First-principles data

Cr2ZrCN2 (I4mm), -2.4% biaxial strain in the (001) plane | LDA | computed E_gap 0.0 eV
GeSi2O6 (No. 21), +3% strain along [010], no Poisson relaxation | PBE0@PBE | computed E_gap 7.1 eV
Sn2GeC (No. 6) | GGA-PBEsol | computed E_gap 0.0 eV
WMoSe3Te, sheet, -1.5% uniaxial strain along a shortest lattice vector | GLLB-SC | computed E_gap 1.9 eV
Hf2CN (No. 47) | optB88-vdW | computed E_gap 0.0 eV
ordered In0.5Ga0.5N (No. 186), under 8 GPa | GW (G0W0@PBE) | computed E_gap 1.1 eV [lab value: In0.5Ga0.5N (alloy, wurtzite, P63mc): band gap 1.75 eV (film, 295 K, optical absorption)]
Pb2HfTiO6 (P4mm), +1.6% biaxial strain in the (110) plane | GGA-PBEsol | computed E_gap 2.4 eV
LiMg2Cd3O8 (R3m) | GGA-PBEsol | computed E_gap 0.0 eV
ordered In0.75Ga0.25Te0.25Se0.75 (No. 156), under biaxial strain of -1.2% in the (0001) plane | HSE | computed E_gap 0.8 eV
Ba2TiOF6 (No. 9), uniaxial [010] strain of +1.5% | GGA-PBEsol | computed E_gap 3.9 eV
MgIr2Ge (No. 225) | MS2 | computed E_gap 0.0 eV
magnesium metasilicate (MgSiO3) (No. 8) | LAK | computed E_gap 2.2 eV [lab value: MgSiO3 (enstatite, Pbca): band gap 8.8 eV (300 K, normal-incidence specular reflectance)]
ZrMoN2 (P-3m1), +1.5% biaxial strain in the (0001) plane | r²SCAN | computed E_gap 0.0 eV
PbVN2F2 (Pm) | PW91 | computed E_gap 0.0 eV
GeScSbTe4, two-dimensional crystal | GGA-PBEsol | computed E_gap 0.0 eV
CdSnGe2O4 (No. 99) | LAK (remark: doubtful: the gap is so narrow that the bands may be crossed or inverted) | computed E_gap 0.0 eV
scheelite-type AgTcO4 (I41/a), +3% uniaxial strain along [001], other dimensions held | HSE | computed E_gap 2.8 eV
Ti2NiSn (No. 40), at the lattice parameters of Mn2NiSn | GGA-PBEsol | computed E_gap 0.0 eV
ReSSe, two-dimensional crystal | revPBE | computed E_gap 0.0 eV
MnCoPd2 (Pmmm) | WC | computed E_gap 0.0 eV
zinc-blende cadmium(II) sulfide (No. 216), under biaxial strain of -0.75% in the (110) plane | PBE0 | computed E_gap 2.6 eV [lab value: unstrained CdS (zincblende, F-43m): band gap 2.4 eV (300 K, direct)]
KMgSb (No. 129), -4.5% (001) biaxial strain, out-of-plane dimension fixed | PW91 | computed E_gap 1.5 eV
ordered Mg0.25Cd0.5Zn0.25O (No. 156), under biaxial strain of +2.4% in the (10-10) plane | r²SCAN | computed E_gap 0.4 eV
Mg2Ag3In3 (No. 187), under biaxial strain of -2.4% in the (0001) plane | GGA-PBE | computed E_gap 0.0 eV